Calculated properties

## cubic V$_7$Ba$_4$O$_{16}$ (space group I$\bar{4}$3m, cubic)
PBE+U results
calculated gap between filled and empty bands at the mesh's k-points, which can be wider than the band gap (0 if under 0.1 eV): 0.00 eV

## BaMn3O7 (space group Pmmn)
r²SCAN results
net magnetic moment: 0.00 μB per atom

## monoclinic Zn$_3$Cd$_4$MgO$_8$ (space group Pm, monoclinic), +1.2% uniaxial strain along [001]
r²SCAN results
calculated band gap: 0.67 eV

## orthorhombic Zn$_5$CdO$_6$ (space group Pmm2, orthorhombic), +1.6% biaxial strain in the (001) plane
GGA-PBEsol results
mean electron effective mass: 0.09 electron masses

## hexagonal ZnO (zinc monoxide) (space group P6$_3$mc, hexagonal)
DFT-LDA results
hole mass (harmonic mean over directions): 0.324 m_e
expt.: ZnO (wurtzite, P63mc): hole mass = 0.59 m_e (single value)

## Au2Bi (space group Fd-3m)
PET-OMat-S (machine-learned potential) results
formation energy: -0.07 eV per atom

## rutile tin(IV) oxide, started as rutile
MACE-MPA-0 (machine-learned potential) results
elastic constant C44: 86.02 GPa
expt.: C44 = 103 GPa (single crystal, ultrasonic pulse superposition)

## orthorhombic Ti$_3$TaSi$_4$ (space group Pmmm, orthorhombic), +2% uniaxial strain along [001]
GGA-PBEsol results
lattice constant a: 3.520 Å
lattice constant b: 4.285 Å
lattice constant c: 7.708 Å
density: 6.240 g/cm³
mean distance to the nearest neighbour: 2.602 Å
shortest distance from Si to its first shell of neighbours: 2.584 Å

## orthorhombic Na$_2$SiO$_3$ (disodium metasilicate) (space group Cmc2$_1$, orthorhombic), +2.4% biaxial strain in the (010) plane
GGA-PBEsol results
mean electron effective mass: 0.46 electron masses

## orthorhombic SnPb$_2$Se$_3$ (space group Pmmm, orthorhombic), at 4.5 GPa
SCAN results
density of states within about 0.4 eV of the Fermi level: 0.351 states/eV per atom

## h-boron nitride, +1.5% biaxial strain in the (0001) plane
DFT-LDA results
calculated smallest direct gap: 3.320 eV
expt.: BN (hexagonal (layered), P63/mmc): smallest direct gap = 6.42 eV (film, 300 K, photocurrent excitation spectroscopy)

## rhombohedral SnTi$_2$MnO$_6$ (space group R3, rhombohedral)
SevenNet-0 (machine-learned potential) results
shear modulus (Hill average): 40.65 GPa
Young's modulus (Hill average): 109.6 GPa
elastic constant C11: 223.4 GPa
elastic constant C12: 118.8 GPa
elastic constant C13: 77.82 GPa
elastic constant C33: 137.5 GPa

## NiSi2 (space group Fm-3m), +1% uniaxial strain along [111]
PET-OMAD-S (machine-learned potential) results
volume: 13.1 Å³ per atom
expt.: unstrained NiSi2 (Fm-3m): volume = 13.17 Å³/atom (diffraction)

## orthorhombic AlCd$_2$AgS$_4$ (space group Pmn2$_1$, orthorhombic)
MACE-MPA-0 (machine-learned potential) results
volume: 24.1 Å³ per atom

## AlB2-type scandium diboride
DFT-LDA results
volume: 9.6 Å³ per atom
expt.: volume = 10.08 Å³/atom (diffraction)

## KLiTa2O6 (space group R3)
GGA-PBEsol results
volume: 12.3 Å³ per atom

## monoclinic Mo$_4$S$_5$Se$_3$ (space group Pm, monoclinic), Pm order with 50% unlike pairs
HSE results
calculated band gap: 1.27 eV

## trigonal AlGa$_2$Sb$_3$ (space group P3m1, trigonal)
GGA-PBEsol results
calculated smallest direct gap: 0.230 eV

## low-cristobalite gallium(III) phosphate, +0.8% uniaxial strain along [010]
SevenNet-0 (machine-learned potential) results
volume: 15.2 Å³ per atom
expt.: unstrained GaPO4 (C2221): volume = 13.89 Å³/atom (diffraction)

## cubic perovskite AgNiF$_3$
MACE-MPA-0 (machine-learned potential) results
longitudinal speed of sound in a polycrystal: 5.155 km/s
transverse speed of sound in a polycrystal: 2.694 km/s
elastic Debye temperature: 382.8 K

## BaCdOS (space group Cmcm), on the lattice of BaZnOS
HSE06@PBE results
calculated band gap: 3.06 eV

## monoclinic Ni$_3$PdSi$_4$ (space group Pm, monoclinic)
PET-OMat-S (machine-learned potential) results
volume: 12.9 Å³ per atom

## orthorhombic Ta$_2$ZrHfO$_8$ (space group C222, orthorhombic)
GGA-PBEsol results
remark: doubtful
density of states within about 0.4 eV of the Fermi level: 0.458 states/eV per atom

## monoclinic HfWO$_4$ (space group P2$_1$/c, monoclinic)
LAK results
remark: doubtful: it includes the strain energy of another functional's geometry
formation energy: -2.79 eV per atom

## orthorhombic Nb$_2$TaZrN$_4$ (space group Pmm2, orthorhombic), -2% biaxial strain in the (001) plane
r²SCAN results
calculated band gap: 0.00 eV

## monoclinic Ni$_3$PdGe$_4$ (space group Pm, monoclinic)
PET-OMat-S (machine-learned potential) results
formation energy: -0.31 eV per atom

## cubic CoSb$_2$ (cobalt diantimonide) (space group Pa$\bar{3}$, cubic)
GGA-PBEsol results
volume: 19.6 Å³ per atom

## trigonal HgTe (mercury(II) telluride) (space group P3$_2$21, trigonal), +1.5% biaxial strain in the (0001) plane
GGA-PBEsol results
remark: without LO-TO splitting
highest zone-center phonon frequency: 166 cm⁻¹
expt.: HgTe (zinc blende, F-43m): highest zone-centre phonon = 116 cm⁻¹ (film, 1.5 K, resonant Raman scattering)

## hexagonal W$_3$V$_2$N$_5$ (space group P$\bar{6}$m2, hexagonal), +1.2% uniaxial strain along [0001]
PET-MAD-S 1.6 (machine-learned potential) results
volume: 9.6 Å³ per atom

## cubic CaSnO$_3$ (calcium metastannate) (space group Pm$\bar{3}$m, cubic), on the lattice of SrSnO3
SCAN results
calculated smallest direct gap: 3.063 eV

## rhombohedral AlInSb$_2$ (space group R3m, rhombohedral), at 1 GPa
GGA-PBE results
calculated smallest direct gap: 0.320 eV

## hexagonal AlBNAs (space group P$\bar{6}$m2, hexagonal)
PBE0 results
calculated band gap: 1.65 eV